Computed values

Formula & Symmetry & Functional & Remark & Result & experimental value \\
\hline
lutetium zinc fluoride LuZnF$_5$ & P2/c, #13 & PBE & - & theoretical VBM–CBM gap 4.78 eV & - \\
lithium iron nitride LiFe$_3$N & Pm$\bar{3}$m, #221 & r2SCAN & - & density ρ 5.59 g/cm3; formation energy ΔE$_{cp}$ relative to the most competing phases 248 meV per atom; cohesive energy (E$_{coh}$) 4.09 eV/atom; N(E$_F$) 0.75 per eV per atom & - \\
H$_3$ISi & P2$_1$/c, #14 & r2SCAN+D3 & - & density ρ 2.72 g/cm3; formation energy ΔE$_{cp}$ relative to the most competing phases -18 meV per atom & - \\
yttrium chromium vanadium oxide Y$_2$CrVO$_8$ & F222, #22 & r2SCAN+U & - & theoretical band gap after filling with lithium 1.52 eV & - \\
Al$_2$Na$_4$O$_{14}$Si$_4$ & Fmm2, #42 & r2SCAN & - & theoretical smallest valence-to-conduction band separation at the same k-point 1.65 eV & - \\
lithium manganese nitride LiMn$_2$N$_3$ & P3$_1$12, #151 & r2SCAN & - & largest site-resolved magnetic moment 2.50 Bohr magnetons; magnetisation μ$_{0M}$ 0.00 T; magnitude of the spin polarization at the Fermi level 0.0 %; FM stabilisation energy against the most favourable competing order -38.2 meV per magnetic atom & - \\
wurtzite CdSe & P6$_3$mc, #186 & PBE & - & magnetization M 0.00 Bohr magnetons per atom & - \\
iron nickel germanide FeNiGe & Cmcm, #63 & r2SCAN & - & formation energy -0.04 eV/atom & - \\
Sc3Ta2N4 & P-3m1 & r2SCAN & - & density ρ 8.57 g/cm3; formation energy ΔE$_{cp}$ relative to the most competing phases -15 meV per atom; N(E$_F$) 0.13 per eV per atom & - \\
cesium vanadium selenide Cs$_3$VSe$_4$ & P2$_1$/m, #11 & PBE & - & formation energy -1.11 eV/atom & - \\
lithium praseodymium osmium oxide LiPr$_2$OsO$_6$ & P2$_1$/c, #14 & r2SCAN & - & shear elastic modulus 58 GPa; Young modulus 150 GPa & - \\
T2-Al$_2$C$_2$Mg & - & PBE & - & K$_0$ 133 GPa & - \\
CoCrO$_5$P & C2/c, #15 & r2SCAN & - & largest site-resolved magnetic moment 2.58 Bohr magnetons; magnetisation μ$_{0M}$ 0.00 T; FM stabilisation energy against the most favourable competing order -31 meV per magnetic atom & - \\
beryllium scandium aluminum sulfide BeScAlS$_4$ & Pnma, #62 & r2SCANh & - & theoretical smallest valence-to-conduction band separation at the same k-point 2.42 eV; density ρ 2.46 g/cm3; formation energy ΔE$_{cp}$ relative to the most competing phases 34 meV per atom & - \\
RuBr3 & R-3 & r2SCAN+rVV10 & - & magnetization M 0.00 Bohr magnetons per atom & - \\
LaTiO3 & R-3c & r2SCAN+U & - & mean atomic volume 12.5 Å³/atom & LaTiO3 (Pm-3m): volume 12.05 Å³/atom (diffraction) \\
ScUO4 & P4/mmm & r2SCAN & - & theoretical VBM–CBM gap 0.00 eV & - \\
SnO & Pbca & r2SCAN+rVV10 & - & density ρ 5.72 g/cm3; formation energy ΔE$_{cp}$ relative to the most competing phases 63 meV per atom; cohesive energy (E$_{coh}$) 4.56 eV/atom & SnO (P4/nmm): cohesive energy 4.3 eV per atom (heat of atomization of crystalline solid); SnO (tetragonal, P4/nmm): density 6.446 g/cm³ (273 K) \\
B$_2$O$_3$ & P6$_1$, #169 & r2SCAN0 & - & formation energy -2.52 eV/atom & B2O3 (hexagonal, P3121): formation enthalpy -1272.8 kJ/mol (298 K) \\
copper cadmium indium selenide CuCd$_2$InSe$_4$ & I$\bar{4}$2m, #121 & HSE06 & - & theoretical VBM–CBM gap 1.04 eV & CuCd2InSe4 (alloy, F-43m): band gap 1.05 eV \\
sodium barium hydride NaBaH$_3$ & Imma, #74 & r2SCAN & - & shear elastic modulus 12.5 GPa; Young modulus 32 GPa & - \\
rubidium lutetium oxide RbLuO$_2$ & R$\bar{3}$m, #166 & r2SCAN & without LO-TO splitting & maximum zone-center phonon frequency (no LO-TO splitting) 494 1/cm & - \\
lithium iron fluoride LiFe$_2$F$_5$ & Fddd, #70 & r2SCAN+U & - & largest site-resolved magnetic moment 3.43 Bohr magnetons; magnetisation μ$_{0M}$ 0.00 T; FM stabilisation energy against the most favourable competing order -4 meV per magnetic atom & - \\
manganese gallium nitride Mn$_3$GaN & Pm$\bar{3}$m, #221 & r2SCAN & - & K$_0$ 106 GPa & - \\